Calculated properties

## Ga3Mg2Ag2NaS8 (Pc)
HSE06 results
volume: 22.5 Å³/atom

## Sc5Se4S (I4/m)
r2SCAN results
volume: 19.9 Å³/atom

## WO3 (R3c)
r2SCAN+U results
volume: 13.3 Å³/atom
measured: WO3 (P21/c): volume = 13.22 Å³/atom (diffraction)

## AsPSe3 (P21/c)
r2SCAN+D4 results
volume: 26.3 Å³/atom

## Li2Ca(CO3)2·2H2O (P21/c)
r2SCAN+rVV10 results
volume: 9.2 Å³/atom

## Ga2ZrSi (Cmcm)
r2SCAN results
volume: 17.7 Å³/atom

## ordered CdSe0.8S0.2 (P3m1)
HSE06+D3 results
volume: 27.1 Å³/atom

## Hf8Cu5Pb2H2 (Cmmm), no spin
r2SCAN results
volume: 17.6 Å³/atom

## SnPdK2S4 (I4/mcm)
r2SCAN+rVV10 results
volume: 24.0 Å³/atom

## ordered SrGe0.25Si0.75O4H2 (P1)
r2SCAN results
volume: 11.1 Å³/atom

## Ba8As2Se5 (I4/mmm)
HSE06+D3 results
volume: 37.4 Å³/atom

## Ti2Ir3Al (C2/m)
r2SCAN results
volume: 14.5 Å³/atom

## Cu7Pt12Pd12Ir (P4/mmm)
r2SCAN results
volume: 14.3 Å³/atom

## La3OsIr2In3 (P-62m)
r2SCAN results
volume: 23.3 Å³/atom

## Nb3SeS4 (R3m)
r2SCAN results
volume: 19.6 Å³/atom

## CsKLi4Se2S (P4/nmm)
HSE06 results
volume: 23.2 Å³/atom